{"compound": "GeSb2Se2Te2", "space_group": "R-3m", "system": "phosphorus dopant on a selenium site (P_Se), 1 in 8", "method": "PET-OMat-S (machine-learned potential)", "substitutional energy [eV]": 0.82}
{"compound": "CuAl3", "space_group": "R-3m", "system": "(11-20) facet, 5.7 Å film", "method": "EAM (force field)", "E_surf [J/m^2]": 1.18}
{"compound": "LiBr", "space_group": "I4/mmm", "system": "under +2% of biaxial strain in the (001) plane", "measured": "unstrained LiBr (rock salt, Fm-3m): band gap 7.6 eV (mostly low-temperature values)", "method": "HSE06@PBE", "calculated max. energy gap near EF [eV]": 5.875, "calculated ε(lowest unoccupied) − ε(highest occupied) [eV]": 5.875}
{"compound": "In6Al12CN17", "space_group": "Cm", "method": "DFT-PBEsol", "maximum spin magnetic moment on a single atom [μB]": 0.286}
{"compound": "B20 CoGe", "system": "(001) facet, 9.3 Å film", "method": "DFT (LDA)", "E_vac − EF [eV]": 4.50}
{"compound": "TiSiGe", "space_group": "F222", "system": "(110) facet, 4.2 Å film", "method": "optB88-vdW", "remark": "doubtful", "D(E) averaged from about 0.2 eV below to about 0.2 eV above EF [states/eV per atom]": 0.396}
{"compound": "LaTaO4", "space_group": "I-4m2", "measured": "LaTaO4 (Cmc21): volume 13.61 Å³/atom (diffraction)", "method": "DFT-PBE", "average volume per atom [Å^3/atom]": 16.4}
{"compound": "AuIn", "space_group": "P4/mmm", "system": "(110) facet, 10.7 Å film", "method": "revPBE", "D(E) averaged from about 0.2 eV below to about 0.2 eV above EF [states/eV per atom]": 0.325}
{"compound": "MgCd2STe2", "space_group": "I-4m2", "system": "neutral cadmium monovacancy (V_Cd), 30-atom cell, from the pure elements", "method": "DFT (r2SCAN)", "remark": "doubtful: it includes the strain energy of another functional's geometry", "E_f [eV]": 3.18}
{"compound": "NiPtO4", "space_group": "P2/m", "method": "DFT-PBE", "remark": "doubtful: it includes the strain energy of another functional's geometry", "ΔH_mix relative to NiO2 (P-3m1) and PtO2 (P-3m1) [meV/atom]": 18.33}
{"compound": "Cd8S7Se", "space_group": "Cmmm", "method": "B3LYP", "calculated max. energy gap near EF [eV]": 1.144, "calculated ε(lowest unoccupied) − ε(highest occupied) [eV]": 1.144}
{"compound": "Nb2VN3", "space_group": "P-6m2", "system": "neutral N vacancy (next to 3 Nb and 3 V), 24-atom cell", "method": "DFT-PBE", "D(E) averaged from about 0.4 eV below to about 0.4 eV above EF [states/eV per atom]": 0.397, "DOS spin polarization near EF [%]": 10.00, "total spin magnetic moment of the cell [μB]": 0.845, "maximum spin magnetic moment on a single atom [μB]": 0.254}
{"compound": "AlGaNP", "space_group": "Pmn2_1", "method": "MACE-MPA-0 (machine-learned potential)", "isotropic aggregate VP [km s⁻¹]": 6.184, "transverse sound velocity vt of the polycrystalline aggregate [km s⁻¹]": 3.380, "Debye temperature ΘD from the average sound velocity [K]": 449.2}
{"compound": "Ga2AlP3", "space_group": "I-4m2", "system": "(100) facet, 7.7 Å film", "method": "DFT-PBE", "valence band maximum below the vacuum level [eV]": 5.52}
{"compound": "GaAlN2", "space_group": "P3m1", "system": "(11-20) facet, 7.9 Å film", "method": "PBE+D3(BJ)", "valence band maximum below the vacuum level [eV]": 5.74}
{"compound": "MgCd3Te4", "space_group": "R3m", "system": "(11-20) facet, 4.6 Å film", "method": "PET-OMat-S (machine-learned potential)", "E_surf [J/m^2]": 0.18}